Within r²SCAN+D3(BJ), MoCl6 (P-31m) (at 1 GPa) (remark: doubtful) is found to have a hole effective mass (harmonic mean over directions) of 1.630 m_0. Within DFT (r2SCAN), KNaBeGeCl6 (R3) (+2% biaxial strain in the (0001) plane) (remark: doubtful) is found to have a hole effective mass (harmonic mean over directions) of 4.961 m_0. PbSnZnSe3 (P21/m) was studied in DFT (r2SCAN), where its hole effective mass (harmonic mean over directions) equals 0.341 m_0. Within DFT (r2SCAN), AgBC4PN3 (R3m) (+1.2% uniaxial strain along [11-20]) (remark: doubtful) is found to have a hole effective mass (harmonic mean over directions) of 2.208 m_0. CsHgTlCl6 (P312) was studied in DFT (PBEsol) (remark: doubtful), where its hole effective mass (harmonic mean over directions) equals 4.257 m_0. Within DFT (r2SCAN), Sr2CrTaO6 (P4/mcc) (remark: not the ground state; doubtful) is found to have a hole effective mass (harmonic mean over directions) of 1.972 m_0. MgSn3O4 (P4mm) was studied in r²SCAN+rVV10, where its hole effective mass (harmonic mean over directions) equals 1.534 m_0. Within r²SCAN+D3(BJ), C5H10N2Se2 (C2/c) is found to have a hole effective mass (harmonic mean over directions) of 2.539 m_0. Within BEEF-vdW, Cu4Zn2SiGeS8 (C2) is found to have a hole effective mass (harmonic mean over directions) of 0.758 m_0. Within r²SCAN+D3(BJ), C2H4N2O2 (P21/c) (at 1.5 GPa) (remark: doubtful) is found to have a hole effective mass (harmonic mean over directions) of 2.510 m_0. Within rMS-RPBEl, Sc3AlGaN5 (Imm2) is found to have a hole effective mass (harmonic mean over directions) of 0.423 m_0. CsZnCoH6 (P312) (at 3 GPa) was studied in DFT (PBEsol), where its hole effective mass (harmonic mean over directions) equals 1.805 m_0. BaP2HfO6 (R-3) was studied in DFT (r2SCAN), where its hole effective mass (harmonic mean over directions) equals 0.823 m_0, its modulus of rigidity (Hill average) equals 40.91 GPa, its Hill Young's modulus EH equals 102.1 GPa, its C11 equals 138.0 GPa and its C12 equals 21.16 GPa. Within DFT (PBEsol), ordered Ge0.1875Si0.8125 (R3m) (on the lattice of Sn3Si13) is found to have a hole effective mass (harmonic mean over directions) of 0.160 m_0. Within GLLB-SC, scheelite-type SrMoO4 (I41/a) (at 8 GPa) (remark: doubtful) is found to have a hole effective mass (harmonic mean over directions) of 2.984 m_0. Experiment gives unstrained ZnS (P63mc) a hole mass of 0.49 m_e (in the basal plane, top). Within DFT (PBEsol), hexagonal zinc sulfide (-1.5% biaxial strain in the (11-20) plane) is found to have a hole effective mass (harmonic mean over directions) of 0.467 m_0, a strain energy of 4.190 meV/atom and a mean biaxial stress (tension positive) of -2.096 GPa. ordered Na0.25Li0.75O (P-1) (P-1 order with 56% unlike pairs) was studied in TASK, where its hole effective mass (harmonic mean over directions) equals 2.564 m_0. Within DFT (PBEsol), BaSrRhH5 (Imm2) (+2.4% uniaxial strain along [100]) is found to have a hole effective mass (harmonic mean over directions) of 1.098 m_0, a strain energy of 0.910 meV/atom and a σ (uniaxial, tension positive) of 1.069 GPa. CsAuSe2 (P4/mbm) (at 1.5 GPa) was studied in DFT (r2SCAN), where its hole effective mass (harmonic mean over directions) equals 0.977 m_0. C4H7I2NTe2 (Cc) (+1.2% uniaxial strain along [001]) was studied in DFT (r2SCAN), where its hole effective mass (harmonic mean over directions) equals 2.980 m_0, its strain energy equals 0.074 meV/atom and its σ (uniaxial, tension positive) equals 0.113 GPa. calcium fluoride (CaF2) (Fm-3m) (-1.5% biaxial strain in the (110) plane) was studied in DFT (LDA), where its hole effective mass (harmonic mean over directions) equals 1.758 m_0, its strain energy equals 3.224 meV/atom and its mean biaxial stress (tension positive) equals -2.672 GPa. Within DFT (r2SCAN), C14H18Br2At2N2 (P-1) (at 3 GPa) (remark: doubtful) is found to have a hole effective mass (harmonic mean over directions) of 1.420 m_0. rhombohedral Lu6MoO12 was studied in DFT (r2SCAN) (remark: doubtful), where its hole effective mass (harmonic mean over directions) equals 2.112 m_0. Within DFT (PBEsol), Al2CuAgO4 (P-6m2) (remark: doubtful) is found to have a hole effective mass (harmonic mean over directions) of 6.615 m_0.